Ru7Pt (P4/mmm) was studied in LDA, where its net magnetic moment equals 0.23 μB/atom.
Within PBEsol, TaOS (Pmn21) is found to have a formation energy of -1.68 eV/atom.
ordered Hf₀.₄Zr₀.₂Ti₀.₄N (I4/mmm, tetragonal) (biaxial ε∥ = -1.5%, (001) plane) was studied in PBEsol, where its lattice constant a equals 3.075 Å, its lattice constant c equals 22.20 Å, its density equals 9.718 g/cm³, its mean distance to the nearest neighbour equals 2.162 Å, its shortest distance from N to its first shell of neighbours equals 2.143 Å and its longest distance from N to its first shell of neighbours equals 2.316 Å.
Ge₂Sn₅C (Pm, monoclinic) was studied in PBEsol (remark: doubtful: it includes the strain energy of another functional's geometry), where its formation energy equals 0.40 eV/atom.
Ge5Si (Imm2) (-1% uniaxial strain along [100]) was studied in PBEsol, where its lattice constant a equals 3.953 Å, its lattice constant b equals 11.97 Å, its lattice constant c equals 5.658 Å, its density equals 4.854 g/cm³, its mean distance to the nearest neighbour equals 2.420 Å and its shortest distance from Si to its first shell of neighbours equals 2.406 Å.
Within LDA, ScBN₂ (Pmn2₁, orthorhombic) is found to have a volume of 8.4 Å³/atom.
LiNbO3-type manganese titanate was studied in rigid-ion Morse (force field), where its volume equals 10.8 Å³/atom. Measurements on MnTiO3 (R-3) find a volume of 10.89 Å³/atom (diffraction).
Pb₂TiMnO₆ (P4/mmm, tetragonal) (-0.8% axial strain in the [110] direction) was studied in LDA, where its net magnetic moment equals 0.30 μB/atom.